Calculated properties

With MACE-MPA-0 (machine-learned potential), we obtain for tungstia (WO3) (space group Cmcm) (-2% uniaxial strain along [100]) an atomic volume of 14.4 Å3/atom. In experiments on unstrained WO3 (P21/c), the volume is 13.22 Å³/atom (diffraction).
With PBE0@PBE, we obtain for wurtzite zinc monoxide a calculated VBM–CBM gap of 3.26 eV. In the lab, ZnO (P63mc) shows a band gap of 3.37 eV (wurtzite, bulk).
With PBE+D3(BJ), we obtain for BiAlO3 (space group P3m1) an atomic volume of 13.2 Å3/atom.
With DFT (LDA), we obtain for beta-Si3N4 (space group P63/m) (started as P63/m) an atomic volume of 10.3 Å3/atom. When Si3N4 (P63/m) is measured, the volume is 10.39 Å³/atom (150 K, diffraction).
With DFT-PBE, we obtain for Cd5S4Se (space group Immm) an atomic volume of 21.4 Å3/atom.
Calculations on hafnium(IV) oxide (HfO2) (space group Pca2_1) (-1.5% biaxial strain in the (001) plane) with CHGNet 0.3.0 (machine-learned potential) yield an atomic volume of 11.1 Å3/atom. In experiments on unstrained HfO2 (P21/c), the volume is 11.53 Å³/atom (diffraction).
With DFT-PBEsol, we obtain for Ba2OS (space group R-3m) a lattice parameter a of 4.149 Å, a unit cell dimension c of 20.62 Å, a theoretical density of 5.229 g/cm3, an average nearest-neighbour interatomic distance of 2.887 Å, a minimum first-shell distance around Ba of 2.821 Å and a distance from Ba to its farthest first-shell neighbor of 3.087 Å.
Calculations on Sr6N2BiAs (space group Fm-3m) with DFT-PBE yield a hole conductivity effective mass (directional harmonic mean) of 0.144 m₀, a G_VRH of 37.92 GPa, a polycrystalline Young's modulus (Hill) of 88.99 GPa, a c11 of 100.4 GPa and a c12 of 17.93 GPa.
Calculations on Sr2RuSnO6 (space group C2/m) with revPBE yield a net magnetic moment μ of 0.20 Bohr magnetons per atom.
With DFT (LDA), we obtain for ordered Hf0.25Zr0.75O2 (space group P-42m) an atomic volume of 10.8 Å3/atom.
With DFT-PBE, we obtain for Ru3Rh2 (space group C2/m) a calculated VBM–CBM gap of 0.00 eV.
With DFT-PBEsol, we obtain for Ca2NI (space group R-3m) (-2% uniaxial strain along [11-20]) an average lateral strain of 0.458 %.
With SevenNet-l3i5+D3(BJ) (machine-learned potential), we obtain for ordered Sn0.25Ge0.25Si0.5O2 (space group Pm) a bulk modulus K of 244 GPa.
Calculations on PdNiGeSi (space group Pm) (at 3 GPa) with DFT-r2SCAN yield a mean density of states in a window of roughly ±0.4 eV centred on EF of 0.264 states/eV per atom.
With WC, we obtain for a 2D slab of tungsten(IV) telluride (WTe2) a calculated VBM–CBM gap of 1.21 eV.
With PBE0@PBE, we obtain for germanium(IV) oxide (GeO2) (space group C222_1) a calculated VBM–CBM gap of 6.25 eV. As measured, GeO2 (rutile, P42/mnm) has a band gap of 4.68 eV (10 K, optical absorption).
Calculations on RuNi3Si2 (space group P-3m1) with DFT-PBEsol yield a mean density of states in a window of roughly ±0.2 eV centred on EF of 0.593 states/eV per atom.
Calculations on CrMoN2 (space group P-3m1) (-1.5% biaxial strain in the (11-20) plane) with MACE-MPA-0 (machine-learned potential) yield a total energy per atom referenced to zero strain of 9.553 meV atom⁻¹ and an average of the two in-plane principal stresses (tension taken as positive) of -11.01 GPa.
With DFT-PBE, we obtain for scheelite hafnium germanate (+2.25% uniaxial strain along [110]) an atomic volume of 10.7 Å3/atom. Measurements on unstrained HfGeO4 (I41/a) find a volume of 10.34 Å³/atom (diffraction).
With DFT (LDA), we obtain for t-elemental selenium (at 1 GPa) a calculated direct gap Eg,dir of 0.899 eV. As measured, Se (P3221) at ambient pressure has a smallest direct gap of 1.95 eV (at an unstated temperature).
With CHGNet 0.3.0+D3(BJ) (machine-learned potential), we obtain for In3AlAs4 (space group R3m) (+1.5% biaxial strain in the (0001) plane, other dimensions held) a total energy per atom referenced to zero strain of 3.553 meV atom⁻¹ and an average of the two in-plane principal stresses (tension taken as positive) of 1.377 GPa.
With MACE-MPA-0 (machine-learned potential), we obtain for NbMoN2 (space group Pmm2) (remark: without LO-TO splitting) an ω_max(Γ) of 554 cm^-1.
Calculations on titanium(III) nitride (TiN) (space group Fm-3m) (on the lattice of ZrN) with WC yield a mean density of states in a window of roughly ±0.2 eV centred on EF of 0.579 states/eV per atom and a Fermi velocity averaged over the Fermi surface of 5.520 10⁵ m/s.
With HSE06@PBE, we obtain for ZnGa2S2Se2 (space group C2) a calculated direct gap Eg,dir of 2.771 eV.
With DFT-PBEsol, we obtain for InYAl2N4 (space group Cm) an Y-site bond length averaged over the 4 nearest neighbours of 2.179 Å.
Calculations on Ge3Si11 (space group R3m) (-1% uniaxial strain along [0001]) with Tersoff (force field) yield a total energy per atom referenced to zero strain of 1.064 meV atom⁻¹ and a uniaxial normal stress (compression negative) of -1.656 GPa.
Calculations on a 2D slab of Mn2VSbTe5 (+3% biaxial strain in its plane) with DFT-PBE (remark: doubtful) yield a work function of 4.90 eV.
With SevenNet-l3i5 (machine-learned potential), we obtain for Pt6CoNiSi8 (space group Cm) an atomic volume of 14.6 Å3/atom.
With DFT-PBEsol, we obtain for IrCoAl2 (space group P4/mmm) (+2% uniaxial strain along [110]) an atomic volume of 12.5 Å3/atom.
With DFT (LDA), we obtain for Mn4Ni3Pd (space group Im-3m) a net magnetic moment μ of 0.00 Bohr magnetons per atom.
Calculations on CaF2-type nickel disilicide with vdW-DF2 yield a calculated VBM–CBM gap of 0.00 eV.
With DFT-PBE, we obtain for PbIn2O4 (space group Ama2) (remark: doubtful) a hole conductivity effective mass (directional harmonic mean) of 1.948 m₀.